First-principles data

- beta-CuCNS (P63mc, #186), zinc atom occupying a copper lattice site, 1 of 8 replaced: r2SCAN meta-GGA a-axis lattice constant 3.797 angstrom, c-axis length 10.96 angstrom, avg. dopant–NN distance 1.989 angstrom, relative change in volume per atom 1.085 %
- VMoS3Te (P3m1, #156), antimony atom occupying a molybdenum lattice site (3-fold site), 1 of 6 replaced: rVV10 a-axis lattice constant 3.329 angstrom, c-axis length 25.60 angstrom, average distance from the impurity site to the 3 nearest atoms 2.502 angstrom, relative change in volume per atom 2.215 %
- SnPd5 (R32, #155): r2SCAN meta-GGA a-axis lattice constant 4.836 angstrom, c-axis length 13.89 angstrom
- magnesium germanium diarsenide (I-42d, #122), cobalt atom occupying a magnesium lattice site, 1 of 8 replaced: HSE06 hybrid DFT a-axis lattice constant 5.925 angstrom, c-axis length 11.13 angstrom, average distance from the impurity site to the 4 nearest atoms 2.497 angstrom, relative change in volume per atom -1.161 %
- ferroelectric LN (R3c, #161): r2SCAN meta-GGA a-axis lattice constant 5.137 angstrom, c-axis length 13.89 angstrom; vs experimental value: a = 5.147, c = 13.862 Å (hexagonal)
- karrooite (MgTi2O5) (Cmcm), Ga substituting for Mg, 25% Ga: r2SCAN meta-GGA a-axis lattice constant 3.723 angstrom, b-axis length 9.722 angstrom, c-axis length 10.05 angstrom, average distance from the impurity site to the 6 nearest atoms 2.034 angstrom, relative change in volume per atom 0.167 %
- AlLa3O (Pm-3m, #221): r2SCAN meta-GGA a-axis lattice constant 5.033 angstrom, mass density 5.989 g/cc, nearest-neighbor distance averaged over all atoms 2.725 angstrom, mean separation ⟨d⟩ between aluminum and its 12 closest neighbors 3.559 angstrom; vs experimental value: a = 5.032 Å (X-ray powder diffraction)
- monostrontium ruthenate (I4/mcm, #140), germanium atom occupying an oxygen lattice site (6-fold site), 1 of 24 replaced: r2SCAN meta-GGA a-axis lattice constant 5.536 angstrom, c-axis length 8.228 angstrom, average distance from the impurity site to the 2 nearest atoms 2.132 angstrom, relative change in volume per atom 3.950 %
- Cu3AsS4 (P-43m), Nb substituting for Cu, 1 in 12: r2SCAN meta-GGA a-axis lattice constant 5.336 angstrom, average distance from the impurity site to the 4 nearest atoms 2.301 angstrom, relative change in volume per atom 4.386 %
- Hf2CoNiSi2 (R3m): r2SCAN meta-GGA a-axis lattice constant 4.077 angstrom, c-axis length 19.91 angstrom
- AlIrF6 (R-3, #148), ruthenium atom occupying an iridium lattice site, 1 of 4 replaced: r2SCAN meta-GGA a-axis lattice constant 4.884 angstrom, c-axis length 13.16 angstrom, average distance from the impurity site to the 6 nearest atoms 2.001 angstrom, relative change in volume per atom 0.283 %
- AgP3O8 (C2/m, #12), copper atom occupying a silver lattice site, 1 of 4 replaced: HSE06 hybrid DFT a-axis lattice constant 7.732 angstrom, b-axis length 4.813 angstrom, c-axis length 8.334 angstrom, average distance from the impurity site to the 2 nearest atoms 1.933 angstrom, relative change in volume per atom 0.342 %
- Pt3Cu2Al10 (C2/m): r2SCAN meta-GGA a-axis lattice constant 7.137 angstrom, b-axis length 4.121 angstrom, c-axis length 17.12 angstrom
- CoVSi (P-62m, #189): DFT (PBEsol) a-axis lattice constant 5.896 angstrom, c-axis length 3.495 angstrom
- Sc3Se (Cmcm, #63): r2SCAN meta-GGA a-axis lattice constant 3.613 angstrom, b-axis length 11.02 angstrom, c-axis length 8.555 angstrom, mass density 4.168 g/cc, nearest-neighbor distance averaged over all atoms 2.771 angstrom, mean separation ⟨d⟩ between selenium and its 8 closest neighbors 2.797 angstrom
- Sn3Ag8 (C2/m, #12), antimony atom occupying a tin lattice site (next to 11 Ag and 1 Sn), 1 of 9 replaced: r2SCAN meta-GGA a-axis lattice constant 9.452 angstrom, b-axis length 4.274 angstrom, c-axis length 10.76 angstrom, average distance from the impurity site to the 12 nearest atoms 3.043 angstrom, relative change in volume per atom 0.368 %
- cinnabar-type CdTe (P3121), Al substituting for Cd, 1 in 12: r2SCAN meta-GGA a-axis lattice constant 4.548 angstrom, c-axis length 10.55 angstrom, average distance from the impurity site to the 4 nearest atoms 2.721 angstrom, relative change in volume per atom -0.360 %
- Ca3GeN3 (R-3, #148): HSE06 hybrid DFT a-axis lattice constant 9.181 angstrom, c-axis length 9.290 angstrom; vs experimental value: a = 9.208, c = 9.268 Å (powder X-ray diffraction)
- VTiHfSe6 (Cm, #8): r²SCAN+D3(BJ) a-axis lattice constant 13.65 angstrom, b-axis length 3.573 angstrom, c-axis length 8.695 angstrom, mass density 6.173 g/cc, nearest-neighbor distance averaged over all atoms 2.550 angstrom, angle between the a and c axes of the conventional cell 107.7 degrees
- AlGaAs2 (P1, #1): DFT (PBEsol) a-axis lattice constant 4.024 angstrom, b-axis length 6.964 angstrom, c-axis length 10.63 angstrom
- Ti2TaO6 (P42/mnm, #136): r2SCAN meta-GGA a-axis lattice constant 4.691 angstrom, c-axis length 8.981 angstrom
- BiAcNa2Se4 (P2/m, #10): r2SCAN meta-GGA a-axis lattice constant 7.452 angstrom, b-axis length 4.362 angstrom, c-axis length 7.523 angstrom
- K3ReH6 (Fm-3m), Sr substituting for K (6-fold site), 1 in 12: r2SCAN meta-GGA a-axis lattice constant 8.464 angstrom, average distance from the impurity site to the 6 nearest atoms 2.442 angstrom, relative change in volume per atom -2.357 %
- Sn3Ge3Se4Te2 (Cm, #8), bismuth atom occupying a tellurium lattice site (next to 4 Ge and 2 Sn), 1 of 6 replaced: r2SCAN meta-GGA a-axis lattice constant 18.33 angstrom, b-axis length 4.136 angstrom, c-axis length 8.844 angstrom, average distance from the impurity site to the 6 nearest atoms 3.047 angstrom, relative change in volume per atom -0.183 %